{"formula": "Fe3Zn3As4", "sg": "Pmm2", "xc": "r²SCAN+rVV10", "largest atomic moment [μB]": 3.04, "size of the spin polarisation at Fermi level [%]": 13}
{"formula": "orthorhombic Fe2PbTeO6", "sg": "Cmc21, #36", "xc": "r²SCAN+U", "formation energy [eV per atom]": -1.5}
{"formula": "Mn4HTe2Br3", "sg": "P2221", "xc": "DFT-HSE06", "mean altermagnetic splitting in HSE06 [eV]": 0.404}
{"formula": "triclinic Sc2LaN3", "sg": "P1, #1", "xc": "DFT-r2SCAN", "volume [Å³ per atom]": 14}
{"formula": "rhombohedral WPt2O5", "sg": "R-3m, #166", "xc": "DFT-r2SCAN", "remark": "the magnetic order is undecided", "magnetic moment [μB per atom]": 0.1}
{"formula": "Ta14NbRh", "sg": "Cmmm", "xc": "DFT-r2SCAN", "volume [Å³ per atom]": 18}
{"formula": "Cu3ZnO4", "sg": "P-4m2", "xc": "DFT-r2SCAN", "density [g/cm³]": 6.02, "energy above competing phases [meV/atom]": 33, "cohesive energy [eV/atom]": 4.02}
{"formula": "cubic V2CuSe4", "sg": "Fd-3m, #227", "xc": "r²SCAN+rVV10", "volume [Å³ per atom]": 20}
{"formula": "MgZn2Be2Te5", "sg": "P3m1", "xc": "r²SCAN+rVV10", "density [g/cm³]": 5.21, "energy above competing phases [meV/atom]": 67, "cohesive energy [eV/atom]": 3.08}
{"formula": "monoclinic Fe3CrAs3", "sg": "Cm, #8", "xc": "r²SCAN+rVV10", "calculated band gap [eV]": 0.0}
{"formula": "cubic SnLu3B", "sg": "Pm-3m, #221", "xc": "DFT-r2SCAN", "formation energy [eV per atom]": -0.6}
{"formula": "orthorhombic lithium cyanide(001) surface", "sg": "Cmcm, #63", "xc": "DFT-r2SCAN", "surface energy [J/m²]": 0.5}
{"formula": "triclinic TcCCl7", "sg": "P-1, #2", "xc": "r²SCAN+rVV10", "density [g/cm³]": 2.82, "energy above competing phases [meV/atom]": 9, "cohesive energy [eV/atom]": 3.32}
{"formula": "MgPNS2", "sg": "Cmc21", "xc": "r²SCAN+rVV10", "magnetic moment [μB per atom]": 0.0}
{"formula": "hexagonal Mg4CaTe5", "sg": "P63/mmc, #194", "xc": "r²SCAN+rVV10", "magnetic moment [μB per atom]": 0.0}
{"formula": "triclinic Pd5CoSi2", "sg": "P-1, #2", "xc": "r²SCAN+DMFT at 600 K with a fixed double counting", "magnetic ions' share of the states at the poorer edge of the gap by DMFT, taken as 0 if there is no gap or a wide band sets it [%]": 0.00}
{"formula": "orthorhombic AgSc2O6P", "sg": "P212121, #19", "xc": "r²SCAN+rVV10", "formation energy [eV per atom]": -2.9}
{"formula": "monoclinic Sn3GeTe4", "sg": "Cm, #8", "xc": "r²SCAN+rVV10", "density [g/cm³]": 6.33, "energy above competing phases [meV/atom]": 15}
{"formula": "rhombohedral Ga5Co2Mn(10-14) surface", "sg": "R-3m, #166", "xc": "DFT-r2SCAN", "surface energy [J/m²]": 1.2}
{"formula": "triclinic calcium carbide(12-1) surface", "sg": "P-1, #2", "xc": "DFT-r2SCAN", "surface energy [J/m²]": 0.6}
{"formula": "orthorhombic Ti3Mg2", "sg": "Cmcm, #63", "xc": "DFT-r2SCAN", "remark": "the magnetic order is undecided", "largest atomic moment [μB]": 0.13, "magnetisation [T]": 0.00, "size of the spin polarisation at Fermi level [%]": 1, "lead of parallel spins over the best other order [meV per magnetic atom]": 0.0}
{"formula": "monoclinic FeMnSbO6", "sg": "P21/c, #14", "xc": "r²SCAN+U", "largest atomic moment [μB]": 3.96, "magnetisation [T]": 0.00, "lead of parallel spins over the best other order [meV per magnetic atom]": -27}
{"formula": "Fe2TiO5", "sg": "C2", "measured": "Fe2TiO5 (C2/c): volume 10.43 Å³/atom (diffraction)", "xc": "r²SCAN+U", "volume [Å³ per atom]": 10}
{"formula": "Ti5Co2CuC5", "sg": "P4/mmm", "xc": "DFT-r2SCAN", "bulk modulus [GPa]": 221}
{"formula": "hexagonal SrP", "sg": "P-62m, #189", "xc": "diffusion Monte Carlo on cohesion (with LDA's fixed nodes)", "cohesive energy by diffusion Monte Carlo [eV per atom]": 3.66}
{"formula": "cubic ferric oxide", "sg": "Ia-3, #206", "xc": "r²SCAN+U", "gain of the lowest order found, collinear or not, over the try's own [meV per magnetic atom]": 0.0, "gain of a non-collinear order with the crystal held [meV per magnetic atom]": 4.2, "gain of a non-collinear order over the lowest collinear one [meV per magnetic atom]": 0.0, "gain of a non-coplanar order over the lowest flat or collinear one [meV per magnetic atom]": 0.0, "lead of the lowest order, collinear or not, over parallel spins [meV per magnetic atom]": 126, "magnetisation with spins free to turn [T]": 0.00}
{"formula": "orthorhombic LiB2C5N(001) surface", "sg": "Pnma, #62", "xc": "DFT-r2SCAN", "surface energy [J/m²]": 0.1}
{"formula": "TaFeAl2", "sg": "P3m1", "xc": "DFT-r2SCAN", "largest atomic moment [μB]": 2.32, "magnetisation [T]": 0.41, "size of the spin polarisation at Fermi level [%]": 20, "lead of parallel spins over the best other order [meV per magnetic atom]": 8}
{"formula": "triclinic Ti11SrO20", "sg": "P-1, #2", "xc": "r²SCAN+U", "density [g/cm³]": 4.34, "energy above competing phases [meV/atom]": 4}
{"formula": "trigonal Mo4MnCoNiB7N7Se2S6Cl6", "sg": "P-3, #147", "xc": "DFT-HSE06", "calculated least direct gap [eV]": 1.84}
{"formula": "hexagonal Mo3VMgN6(11-22) surface", "sg": "P6322, #182", "xc": "DFT-PBEsol", "work function [eV]": 4.4}
{"formula": "Cu2MoO5", "sg": "P-1", "xc": "DFT-r2SCAN", "largest atomic moment [μB]": 0.64, "magnetisation [T]": 0.00, "lead of parallel spins over the best other order [meV per magnetic atom]": -46.9}